Calculated properties

compound	space group	case	functional	V/N [Å³/atom]	expt.
cadmium telluride	-	-	DFT (LDA)	33	volume = 34.01 Å³/atom (diffraction)
D019 titanium trialuminide	-	-	LAK	16	-
cubic cadmium selenide	F-43m	-	bond-order (force field)	28	CdSe (P63mc): volume = 28.05 Å³/atom (diffraction)
RbZnAlBr6	P312	-	r2SCAN+D3(BJ)+SOC	32	-
ZrTi2AgN	P4/mmm	+1% uniaxial strain along [110]	DFT (LDA)	15	-
B1 aluminum nitride	-	-	mBEEF	8	AlN (P63mc): volume = 10.43 Å³/atom (diffraction)
VCu2S4	P-42m	(001) in-plane biaxial strain of +1.6%	r2SCAN+D3(BJ)	21	-
Zn8S3SeTe4	P3m1	-	DFT-PBEsol	24	-
CdZnMg3	Imm2	under 1 GPa	DFT-r2SCAN	20	-
PdTe2	P-3m1	-	DFT-r2SCAN	25	volume = 23.90 Å³/atom (113 K, diffraction)
Al2SSe2	Cm	-	DFT-r2SCAN	24	-
Zn2NI	P6_3/mmc	under 0.5 GPa	CHGNet 0.3.0 (machine-learned potential)	17	-
Ga3NiSc3Ge2	P-62m	-	HSE12s+SOC	17	-
Fe2MnGe3	Cmmm	-	DFT-r2SCAN	15	-
ScAcK2Se4	P2/m	-	r2SCAN+SOC	31	-
Ti2YN3	I4/mmm	-	DFT-PBEsol	11	-